Computed values

Compound, Symmetry, System, measured, Functional, Result
cooperite (platinum(II) sulfide), -, +0.5% axial strain in the [001] direction, "unstrained PtS (P42/mmc): density = 10.04 g/cm³ (300 K); unstrained PtS (cooperite, P42/mmc): a = 3.47, c = 6.11 Å (298 K, X-ray diffraction)", GGA-PBEsol, cell parameter a 3.462 Å; unit-cell edge length c 6.097 Å; density 10.33 g/cm³; average distance from each atom to its closest neighbor 2.306 Å; shortest S–X distance (X in the first shell) 2.306 Å; maximum first-shell bond length around sulfur 2.306 Å
D022 VAl3, I4/mmm, +1% biaxial strain in the (001) plane, "unstrained VAl3 (D022, I4/mmm): a = 3.78, c = 8.321 Å", r²SCAN, cell parameter a 3.782 Å; unit-cell edge length c 8.210 Å; density 3.731 g/cm³; average distance from each atom to its closest neighbor 2.674 Å; shortest V–X distance (X in the first shell) 2.674 Å; maximum first-shell bond length around vanadium 2.791 Å
3R-copper gallium oxide, -, -, "a = 2.98 Å (delafossite), density = 6.034 g/cm³ (X-ray)", GGA-PBEsol, cell parameter a 2.974 Å; unit-cell edge length c 17.14 Å; density 6.271 g/cm³; average distance from each atom to its closest neighbor 1.882 Å; average bond length from Ga to its 6 closest atoms 1.993 Å
AlH3, R-3c, at 4.5 GPa, "AlH3 (R-3c) at ambient pressure: a = 4.449, c = 11.804 Å (powder), density = 1.48 g/cm³", GGA-PBEsol, cell parameter a 4.176 Å; unit-cell edge length c 11.56 Å; density 1.712 g/cm³; average distance from each atom to its closest neighbor 1.707 Å; shortest Al–X distance (X in the first shell) 1.707 Å; maximum first-shell bond length around aluminum 1.707 Å
rhombohedral ordered Ge0.5Si0.5C, No. 160, -, -, GGA-PBEsol, cell parameter a 3.148 Å; unit-cell edge length c 16.15 Å; density 4.482 g/cm³; average distance from each atom to its closest neighbor 1.765 Å; shortest Ge–X distance (X in the first shell) 1.967 Å; maximum first-shell bond length around germanium 1.967 Å
trigonal ordered Ga0.5Al0.5As, No. 156, pressurized to 2 GPa, -, GGA-PBEsol, cell parameter a 3.976 Å; unit-cell edge length c 6.544 Å; density 4.570 g/cm³; average distance from each atom to its closest neighbor 2.438 Å; shortest Ga–X distance (X in the first shell) 2.443 Å; maximum first-shell bond length around gallium 2.449 Å
tetragonal CaCu2Si2, No. 139, -, "a = 4.04, c = 10 Å (diffraction)", GGA-PBEsol, cell parameter a 4.012 Å; unit-cell edge length c 9.812 Å; density 4.695 g/cm³; average distance from each atom to its closest neighbor 2.510 Å
tetragonal sodium zinc antimonide (NaZnSb), No. 129, -, "a = 4.44, c = 7.49 Å (diffraction)", GGA-PBEsol, cell parameter a 4.395 Å; unit-cell edge length c 7.400 Å; density 4.883 g/cm³; average distance from each atom to its closest neighbor 2.903 Å
tetragonal ordered Cd0.5Zn0.5Se, No. 115, pressurized to 6 GPa, -, GGA-PBEsol, cell parameter a 4.002 Å; unit-cell edge length c 5.778 Å; density 6.024 g/cm³; average distance from each atom to its closest neighbor 2.429 Å; shortest Zn–X distance (X in the first shell) 2.388 Å; maximum first-shell bond length around zinc 2.388 Å
rhombohedral CNNaO, No. 160, pressurized to 2.5 GPa, "CNNaO (F5_1 type, R3m) at ambient pressure: density = 1.937 g/cm³; CNNaO (R3m) at ambient pressure: a = 3.576, c = 15.1 Å", r²SCAN, cell parameter a 3.436 Å; unit-cell edge length c 15.03 Å; density 2.108 g/cm³; average distance from each atom to its closest neighbor 1.490 Å; shortest C–X distance (X in the first shell) 1.182 Å; maximum first-shell bond length around carbon 1.224 Å
tetragonal ordered YSc0.5In0.5N2, No. 99, -, -, r²SCAN, cell parameter a 3.379 Å; unit-cell edge length c 9.437 Å; density 6.068 g/cm³; average distance from each atom to its closest neighbor 2.287 Å
bcc rubidium, -, ε_biax = +1.6% in the (111) plane, "unstrained Rb (Im-3m): density = 1.53 g/cm³ (at STP); unstrained Rb (bcc, Im-3m): a = 5.585 Å (not marked as room temperature, probably low temperature)", GGA-PBEsol, cell parameter a 5.613 Å; density 1.606 g/cm³; average distance from each atom to its closest neighbor 4.775 Å; shortest Rb–X distance (X in the first shell) 4.775 Å; maximum first-shell bond length around rubidium 4.889 Å; out-of-plane strain normal to (111) -1.064 %
zinc blende boron phosphide, -, pressurized to 2 GPa, "BP (cubic, F-43m) at ambient pressure: density = 2.9 g/cm³ (298 K); BP (zincblende, F-43m) at ambient pressure: a = 4.538 Å (298 K)", GGA-PBEsol, cell parameter a 4.504 Å; density 3.038 g/cm³; average distance from each atom to its closest neighbor 1.950 Å; shortest P–X distance (X in the first shell) 1.950 Å; maximum first-shell bond length around phosphorus 1.950 Å; ΔV/V -1.149 %
antiperovskite Sc3AlC, Pm-3m, -, a = 4.48 Å (perovskite), GGA-PBEsol, cell parameter a 4.471 Å; density 3.230 g/cm³; average distance from each atom to its closest neighbor 2.421 Å